DFT results

Task: estimate the r²SCAN result for Ni$_4$ZrTi$_2$Sb$_4$ [I$\bar{4}$2m, tetragonal] (applied [100]–[001] shear of +4.5%) (remark: without LO-TO splitting).
Answer: highest optical phonon frequency at Γ 275 cm-1

Task: estimate the SCAN+rVV10 result for CoAu$_7$ [Fm$\bar{3}$m, cubic] (remark: not the ground state).
Answer: formation energy 0.02 eV atom⁻¹

Q: What does r²SCAN+SOC give for Al$_2$Zn$_2$Ca [P4/nmm, tetragonal]?
A: The formation energy is -0.30 eV atom⁻¹.

Task: estimate the MS0 result for Pb$_2$Si [P3m1, trigonal].
Answer: DOS within ~0.2 eV of E$_F$ 0.169 states/eV per atom

Task: estimate the PET-MAD-S 1.6 (machine-learned potential) result for HgSnS$_2$ [P3m1, trigonal].
Answer: cell volume per atom 27.7 Å^3/atom

Task: estimate the r²SCAN result for BaNiSi2 [R3m].
Answer: resistivity ρ at 300 K 40.5 micro-ohm cm

Q: What does GGA-PBEsol give for AgCuSO$_4$ [I$\bar{4}$, tetragonal] (remark: doubtful: the gap is so narrow that the bands may be inverted)?
A: The electron effective mass is 0.54 m0.

Q: What does PET-OMat-S (machine-learned potential) give for Ge2Pb5C [Pmm2]?
A: The cell volume per atom is 28.5 Å^3/atom.

Task: estimate the r²SCAN+D4 result for Zn$_2$Mg$_2$STe$_3$ [Pmm2, orthorhombic] (uniaxially strained by +3% along [100]).
Answer: total (electronic + ionic) dielectric constant 9.5

Task: estimate the LDA result for Cu$_2$ZnSnS$_4$ (copper zinc tin sulfide) [P$\bar{4}$2m, tetragonal].
Answer: DOS within ~0.2 eV of E$_F$ 0.062 states/eV per atom

Task: estimate the HSE result for ordered Ga$_{0.8}$Al$_{0.2}$N [I$\bar{4}$, tetragonal] (remark: without LO-TO splitting).
Answer: highest optical phonon frequency at Γ 717 cm-1

Q: What does rev-vdW-DF2 give for SrGe$_5$Te$_6$ [C2/m, monoclinic] (remark: doubtful)?
A: The directionally averaged hole effective mass (harmonic mean) is 0.148 m0.

Task: estimate the GGA-PBEsol result for PtMoZr$_2$ [Fm$\bar{3}$m, cubic].
Answer: Debye temperature Θ$_D$ from the average sound velocity 334.4 K

Experimentally, unstrained CuCNS (beta, hexagonal (rhombohedral), R3m) has a band gap of 3.6 eV (powder, UV-visible absorption).
Q: What does PBEsol+D3(BJ) give for rhombohedral beta-CuCNS (uniaxially strained by +2% along [11$\bar{2}$0])?
A: The computed bandgap energy is 2.16 eV.

Q: What does HISS give for NbTa2Mo5 [I4/mmm]?
A: The DOS within ~0.2 eV of E$_F$ is 0.417 states/eV per atom.

Q: What does LDA give for PtLaTe [P$\bar{6}$m2, hexagonal]?
A: The DOS within ~0.2 eV of E$_F$ is 0.798 states/eV per atom and the Fermi velocity averaged over the Fermi surface is 3.347 10⁵ m/s.

Experimentally, unstrained KNbO3 (P4mm) has a volume of 12.98 Å³/atom (diffraction).
Task: estimate the GGA-PBEsol result for rhombohedral perovskite potassium niobium oxide (biaxial ε$_∥$ = +0.5%, (10$\bar{1}$0) plane).
Answer: cell volume per atom 12.9 Å^3/atom

Task: estimate the r²SCAN result for A15 triniobium germanide (+1.5% [110] uniaxial strain, lateral dimensions fixed) (remark: doubtful: the cells may differ in a second way, such as a distortion that only some of them made, so their differences needn't come from the stated change).
Answer: smallest first-neighbour distance of germanium 2.881 angstrom

Task: estimate the GGA-PBEsol result for Pd2CuAl [Cmmm] (remark: without LO-TO splitting).
Answer: highest optical phonon frequency at Γ 282 cm-1

Task: estimate the LDA result for BaAg2ZnSn [Imm2] (remark: doubtful: it includes the strain energy of another functional's geometry).
Answer: formation energy -0.28 eV atom⁻¹

As measured, CoZr3 (Cmcm) has a volume of 19.83 Å³/atom (diffraction).
Q: What does EAM (force field) give for CoZr$_3$ [Cmcm, orthorhombic] (remark: doubtful: it relaxed to a cell whose proportions differ from the given one's by over 8%)?
A: The cell volume per atom is 19.5 Å^3/atom.

Task: estimate the r²SCAN+rVV10 result for H$_4$GeNCl$_3$ [R3, rhombohedral] (1 GPa).
Answer: cell volume per atom 16.1 Å^3/atom

Q: What does optB88-vdW give for CrIrSe [Cmcm]?
A: The computed bandgap energy is 0.00 eV.

Q: What does GGA-PBEsol give for K2SnGeBr6 [R3] (remark: doubtful)?
A: The mean electronic dielectric constant ε$_∞$ is 6.039 and the direction-averaged n(0) is 2.458.

Task: estimate the r²SCAN result for MgSbO$_3$ [R$\bar{3}$, rhombohedral] (at the lattice parameters of MgBiO$_3$) (remark: without LO-TO splitting).
Answer: highest optical phonon frequency at Γ 580 cm-1

Task: estimate the r²SCAN result for BiAuKRb [Ama2, orthorhombic] (remark: doubtful).
Answer: total (electronic + ionic) dielectric constant 13.2

Task: estimate the rVV10 result for CTe$_2$ (carbon ditelluride) [Pa$\bar{3}$, cubic] (3 GPa) (remark: without LO-TO splitting).
Answer: highest optical phonon frequency at Γ 1044 cm-1

Q: What does r²SCAN give for Ca2MnSeO6 [I4/m] (remark: not the ground state)?
A: The cell volume per atom is 11.1 Å^3/atom.

Q: What does r²SCAN+SOC give for HfTiSi [Ima2]?
A: The formation energy is -0.73 eV atom⁻¹.

Q: What does HSE give for ordered In$_{0.25}$Al$_{0.75}$N [P3m1, trigonal] (uniaxially strained by +1% along [0001])?
A: The computed bandgap energy is 2.48 eV.

Experiment gives CoTi2 (Fd-3m) a volume of 12.70 Å³/atom (diffraction).
Task: estimate the PET-OMat-S (machine-learned potential) result for CoTi$_2$ [I4/mcm, tetragonal].
Answer: cell volume per atom 14.8 Å^3/atom

Q: What does HSE give for InSr$_2$O$_3$F [P4/nmm, tetragonal]?
A: The formation energy is -2.60 eV atom⁻¹.